Computed values

| crystal | space group | system | experiment | method | remark | result |
|---|---|---|---|---|---|---|
| La₄Pb₃ | R3̄ | - | - | PET-MAD-S 1.6 (machine-learned potential) | without LO-TO splitting | highest phonon wavenumber at q = 0 (without LO–TO splitting) 114 1/cm |
| Ag₂BiIn₄SbTe₄ | C222 | - | - | BEEF-vdW | - | atomic volume 37.3 Å^3/atom |
| As₂CdLi₂Mg | P4̄m2 | - | - | DFT-r2SCAN | without LO-TO splitting | highest phonon wavenumber at q = 0 (without LO–TO splitting) 375 1/cm |
| h-Al₂Ti | - | - | volume 16.09 Å³/atom (diffraction) | DFT-r2SCAN | - | atomic volume 15.7 Å^3/atom |
| SrGeP2O8 | C2/m | - | - | LAK | - | m_e* 0.56 mₑ |
| C₆H₆BFO₂ | P2₁/c | under biaxial strain of -1% in the (010) plane | - | rVV10 | - | calculated minimum direct band gap 3.765 eV |
| CaO₃Sb | R3̄ | - | - | DFT-PBEsol | - | m_e* 0.50 mₑ |
| BaSrLaTaO6 | Cm | +1.5% uniaxial strain along [001] | - | DFT-HSE06 | - | calculated band-gap energy 5.17 eV |